Simulation summary

## alpha-copper indium diselenide
sX-LDA results
calculated widest DOS gap near the Fermi level EF: 0.890 eV
calculated energy gap between occupied and unoccupied states: 0.890 eV
experiment: band gap 1.04 eV (298 K)

## HfCl₂Br₂ (#13)
rVV10 results
calculated widest DOS gap near the Fermi level EF: 3.154 eV
calculated energy gap between occupied and unoccupied states: 3.154 eV

## Ba₃Sb₂O (#55), Sn substituting for Sb (Sn_Sb) (site 1 of 2), sublattice concentration 1/16
HSE06 results
remark: doubtful: a missing or small moment may come from starting with too little spin, or none
calculated widest DOS gap near the Fermi level EF: 0.427 eV
calculated energy gap between occupied and unoccupied states: 0.000 eV

## La₂ZnO₄ (#12), S substituting for O (S_O) (site 4 of 4), with 2.5% sulfur
r2SCAN0+SOC results
calculated widest DOS gap near the Fermi level EF: 5.245 eV
calculated energy gap between occupied and unoccupied states: 5.245 eV

## In₄Ga₃P₆As (#160)
HSE06 results
calculated widest DOS gap near the Fermi level EF: 1.037 eV
calculated energy gap between occupied and unoccupied states: 1.037 eV

## Ga₇AlSe₅S₃ (#156), Ge substituting for Ga (Ge_Ga) (site 4 of 7), sublattice concentration 1/21
r2SCAN0 results
remark: doubtful
calculated widest DOS gap near the Fermi level EF: 0.999 eV
net spin magnetisation per cell: 1 Bohr magnetons

## KNa₂Ag₃P₂ (#166), neutral Na on the K site (Na_K), 32-atom simulation cell
HSE06 results
calculated widest DOS gap near the Fermi level EF: 0.862 eV
calculated energy gap between occupied and unoccupied states: 0.862 eV

## CaNb2O6 (C2/m), neutral O vacancy (site 1 of 3), 36-atom cell
HSE06 results
calculated widest DOS gap near the Fermi level EF: 3.773 eV
calculated energy gap between occupied and unoccupied states: 1.471 eV

## Mg₂Zn₅STe₆ (#160), neutral S on the Te site (S_Te) (site 1 of 6), 42-atom simulation cell
HSE06 results
remark: doubtful: the cells may differ in a second way, such as a distortion that only some of them made, so their differences needn't come from the stated change
calculated widest DOS gap near the Fermi level EF: 1.789 eV
calculated energy gap between occupied and unoccupied states: 1.789 eV

## KMnCO₃F (#188), neutral O vacancy (V_O), 42-atom simulation cell
GW (G0W0 from r2SCAN) results
remark: not the ground state
calculated widest DOS gap near the Fermi level EF: 4.877 eV
calculated energy gap between occupied and unoccupied states: 4.877 eV

## SnZrCl6 (R-3), Al substituting for Sn, 1 in 4
HSE06 results
calculated widest DOS gap near the Fermi level EF: 3.149 eV
calculated energy gap between occupied and unoccupied states: 0.000 eV
net spin magnetisation per cell: 1 Bohr magnetons
highest spin moment of any atom: 0.208 Bohr magnetons

## Ca₃HfZr₂N₆ (#12)
PBEsol results
calculated widest DOS gap near the Fermi level EF: 0.363 eV
calculated energy gap between occupied and unoccupied states: 0.363 eV

## pyroxene-type BiGaO₃, Al substituting for Ga (Al_Ga), with 12.5% aluminum
r2SCAN results
calculated widest DOS gap near the Fermi level EF: 2.455 eV
calculated energy gap between occupied and unoccupied states: 2.455 eV

## CdZn2STe2 (P3m1), neutral Te-on-S antisite, 24-atom cell
HSE06 results
calculated widest DOS gap near the Fermi level EF: 1.805 eV
calculated energy gap between occupied and unoccupied states: 1.805 eV

## GaBNP, ultrathin sheet
HISS results
calculated widest DOS gap near the Fermi level EF: 2.606 eV
calculated energy gap between occupied and unoccupied states: 2.606 eV

## FrY₂F₇ (#65)
HSE06 results
calculated widest DOS gap near the Fermi level EF: 8.470 eV
calculated energy gap between occupied and unoccupied states: 8.470 eV

## InGaSeTe (#156), neutral Se vacancy (V_Se) (site 2 of 3), 36-atom simulation cell
r2SCAN results
calculated widest DOS gap near the Fermi level EF: 0.565 eV
calculated energy gap between occupied and unoccupied states: 0.565 eV

## Ba₄SrTe₅ (#69)
r2SCAN+D3(BJ)-ATM results
calculated widest DOS gap near the Fermi level EF: 1.959 eV
calculated energy gap between occupied and unoccupied states: 1.959 eV

## cadmium diarsenide (#98), Au substituting for Cd (Au_Cd), sublattice concentration 1/8
HSE06 results
calculated widest DOS gap near the Fermi level EF: 0.499 eV
calculated energy gap between occupied and unoccupied states: 0.000 eV
experiment: undoped CdAs2 (I4122): band gap 1.0 eV (298 K)

## RbNa₂H₃ (#71), neutral H interstitial (Hᵢ), 30-atom simulation cell
DSH results
calculated widest DOS gap near the Fermi level EF: 2.845 eV
calculated energy gap between occupied and unoccupied states: 2.276 eV
net spin magnetisation per cell: 1 Bohr magnetons
highest spin moment of any atom: 0.048 Bohr magnetons

## orthorhombic tungsten trioxide (#60)
HSE06 results
calculated widest DOS gap near the Fermi level EF: 2.627 eV
calculated energy gap between occupied and unoccupied states: 2.627 eV
experiment: WO3 (monoclinic, P21/c): band gap 2.8 eV

## RbLiCrO4 (P31c), F substituting for O (5-fold site), 1 in 24
r2SCAN+rVV10 results
remark: doubtful: the run may have ended in a false, metastable or unconverged electronic or spin state
calculated widest DOS gap near the Fermi level EF: 2.682 eV
calculated energy gap between occupied and unoccupied states: 0.000 eV

## LiNbO3-type zinc metatitanate (#161), Re substituting for Zn (Re_Zn), sublattice concentration 1/8
HSE06 results
calculated widest DOS gap near the Fermi level EF: 1.971 eV
calculated energy gap between occupied and unoccupied states: 0.703 eV
net spin magnetisation per cell: 1 Bohr magnetons
highest spin moment of any atom: 1.167 Bohr magnetons
experiment: undoped ZnTiO3 (R-3): band gap 3.1 eV

## fergusonite lanthanum niobate, Sc substituting for La (Sc_La), with 25% scandium
mTASK results
calculated widest DOS gap near the Fermi level EF: 4.885 eV
calculated energy gap between occupied and unoccupied states: 4.885 eV
experiment: undoped LaNbO4 (monoclinic fergusonite, C2/c): band gap 4.35 eV (powder, UV-vis diffuse reflectance)

## Pb6SSe3Te2 (Pmm2)
HSE06 results
calculated widest DOS gap near the Fermi level EF: 0.717 eV
calculated energy gap between occupied and unoccupied states: 0.717 eV

## thallium tin trichloride (#161)
r2SCAN0 results
calculated widest DOS gap near the Fermi level EF: 4.445 eV
calculated energy gap between occupied and unoccupied states: 4.445 eV

## Hg₅Zn₂Se₇ (#1)
B3LYP results
calculated widest DOS gap near the Fermi level EF: 0.671 eV
calculated energy gap between occupied and unoccupied states: 0.671 eV

## Cd₂GeAs₄ (#62), Li substituting for As (Li_As) (4-fold site), sublattice concentration 1/16
PBEsol results
remark: doubtful
calculated widest DOS gap near the Fermi level EF: 0.307 eV
calculated energy gap between occupied and unoccupied states: 0.307 eV

## K3HWOS4 (Pmn21), Nb substituting for W, 1 in 4
CAM-B3LYP results
remark: doubtful
calculated widest DOS gap near the Fermi level EF: 3.400 eV

## CsMg₂Cd₂As₃ (#47), Ag substituting for Cd (Ag_Cd), sublattice concentration 1/8
optB88-vdW results
calculated widest DOS gap near the Fermi level EF: 0.622 eV
calculated energy gap between occupied and unoccupied states: 0.000 eV

## GaAl₂BP₄ (#38), Si substituting for Al (Si_Al), sublattice concentration 1/8
HSE06 results
calculated widest DOS gap near the Fermi level EF: 1.505 eV
calculated energy gap between occupied and unoccupied states: 0.000 eV

## LaNiO₆At (#149), neutral At interstitial (Atᵢ), 27-atom simulation cell
SCAN0 results
remark: doubtful: a hybrid seldom loses a moment, so this one has probably kept a false state from its start
calculated widest DOS gap near the Fermi level EF: 1.170 eV
calculated energy gap between occupied and unoccupied states: 0.000 eV
net spin magnetisation per cell: 0.000 Bohr magnetons
highest spin moment of any atom: 0.001 Bohr magnetons